Computed values

PET-OMat-S (machine-learned potential) run on orthorhombic Co2HfSi2W in Pmc2_1, no. 26 finished: volume = 13.4 Å³/atom
PET-OMAD-S (machine-learned potential) run on orthorhombic Ge2Si2Ta3Zr in Fmmm, no. 69 finished: volume = 16.5 Å³/atom
rigid-ion Morse (force field) run on monoclinic Al2O7Si2 in C2/c, no. 15 finished: volume = 10.3 Å³/atom
PET-OMat-S (machine-learned potential) run on monoclinic Cd2CoMgO6Zn2 in Cm, no. 8 finished: volume = 13.8 Å³/atom
PET-OMat-S (machine-learned potential) run on trigonal CdMgTe2 in P3m1, no. 156 finished: volume = 35.4 Å³/atom
MACE-MPA-0 (machine-learned potential) run on orthorhombic Al3As5In2 in Imm2, no. 44 finished: volume = 25.6 Å³/atom
DFT-PBEsol run on hcp Pb in P63/mmc finished: volume = 29.9 Å³/atom [experimental value: volume 29.31 Å³/atom (diffraction)]
PET-OMAD-S (machine-learned potential) run on monoclinic AlAs2Ga in Cm, no. 8 finished: volume = 22.8 Å³/atom
PET-MAD-S 1.6 (machine-learned potential) run on cubic GaSb finished: volume = 28.9 Å³/atom
SevenNet-0 (machine-learned potential) run on orthorhombic AlIn2N4Y in Pmm2, no. 25 finished: volume = 12.6 Å³/atom
DFT-PBE run on cubic Hf3N4Sc in Pm-3m, no. 221 finished: volume = 11.7 Å³/atom
rev-vdW-DF2 run on monoclinic PtSSe in P2_1/m, no. 11 finished: volume = 19.5 Å³/atom